Computed values

formula; symmetry; system; theory; volume [Å³/atom]; experiment
scheelite-type SrMoO₄; -; pressure: 12 GPa; vdW-DF2; 14; SrMoO4 (I41/a) at ambient pressure: volume = 14.55 Å³/atom (diffraction)
Sn5Se5S; Cm; -; LDA; 26; -